First-principles data

Q: What does r2SCAN+rVV10 give for intermetallic ZrZnAl2 (space group P4/mmm, No. 123)?
A: The shear modulus is 88 GPa and the Young's modulus is 210 GPa.

Measurements on Nb5Si3 (I4/mcm) find a formation enthalpy of -116 kcal/mol (298 K).
Q: What does r2SCAN give for γ-Nb5Si3?
A: The energy of formation is -0.63 eV per atom.

Task: estimate the r2SCAN+rVV10 result for Cd2Pb2SbP3 (space group C2, No. 5).
Answer: energy of formation 0.06 eV per atom

Task: estimate the r2SCAN result for intermetallic La2Pd5Cu5 (space group Pmmm, No. 47).
Answer: bulk modulus 126 GPa

Task: estimate the r2SCAN result for zirconium ruthenium antimonide (Zr6RuSb2) (space group P-62m, No. 189).
Answer: energy of formation -0.66 eV per atom

Task: estimate the r2SCAN+U result for CuAs2O6 (space group C2/m, No. 12).
Answer: shear modulus 46 GPa and Young's modulus 126 GPa

Q: What does r2SCAN+U+rVV10 give for the (103) face of copper magnesium oxide (Cu2MgO4) (space group I41/amd, No. 141)?
A: The surface energy is 1.26 J/m².

Q: What does r2SCAN+rVV10 give for Ag16AuSn7Se16S8 (space group Pm, No. 6)?
A: The net moment is 0.00 μB per atom.

Q: What does r2SCAN+U, scaled to measurement give for K2NiF4-type K2MgF4?
A: The energy of Mn²⁺'s emission from r2SCAN+U is 1.98 eV.

In the lab, CaTeO3 (P-1) shows a volume of 16.44 Å³/atom (250 K, diffraction).
Task: estimate the HSE06+D3 result for CaTeO3 (space group Pmmn, No. 59).
Answer: volume 14.7 Å³ per atom

Q: What does r2SCAN give for intermetallic La3Rh2(21-31) (space group R-3, No. 148)?
A: The work function is 2.84 eV.

When SnF2 (P212121) is measured, the volume is 18.11 Å³/atom (diffraction).
Task: estimate the PBE0 result for SnF2 (space group Fm-3m).
Answer: volume 16.7 Å³ per atom

Task: estimate the r2SCAN result for a neutral missing zirconium atom in ZrGeSb (space group P4/nmm, No. 129).
Answer: change of the net moment by a vacancy 0.00 μB

Q: What does the study of adsorption in HSE06 (starting from r2SCAN's structures) give for intermetallic ZrCu2Zn(110) (space group Fm-3m, No. 225)?
A: The adsorption energy of CO by HSE06 is -2.449 eV.

Task: estimate the PBEsol result for intermetallic ScPt8 (space group I4/mmm, No. 139).
Answer: density 19.49 g/cm³, energy above competing phases -12 meV/atom and states at Fermi level 1.00 per eV per atom

Q: What does r2SCAN give for ZnGa2GeN4 (space group Pmn21, No. 31) (element: N)?
A: The mean screening shift of N 1s is 0.88 eV.